| formula | symmetry | system | experimental value | theory | remark | volume [Å³ per atom] |
|---|---|---|---|---|---|---|
| cubic Ti3GaB | Pm-3m | - | - | rVV10 | - | 15 |
| tetragonal RuAl2 | I4/mmm | - | - | MACE-MPA-0 (machine-learned potential) | - | 14 |
| Ba2CaNbS6 | C2/m | - | - | r²SCAN | - | 26 |
| monoclinic Fr2Li2Hg2Te3Se | C2 | - | - | GGA-PBEsol | - | 32 |
| Co4N | Pm-3m | - | - | r²SCAN+rVV10 | - | 10 |
| orthorhombic TeO2 (tellurium dioxide) | Fdd2 | +2% uniaxial strain along [010] | unstrained TeO2 (P41212): volume 14.66 Å³/atom (diffraction) | GGA-PBEsol | doubtful: it relaxed to a cell whose proportions differ from the given one's by over 8% | 16 |
| monoclinic Cs4HCl2Br | P2/m | - | - | PET-OMAD-S+D3(BJ) (machine-learned potential) | - | 38 |
| monoclinic SnSi4C3Ge2 | Cm | - | - | r²SCAN | - | 15 |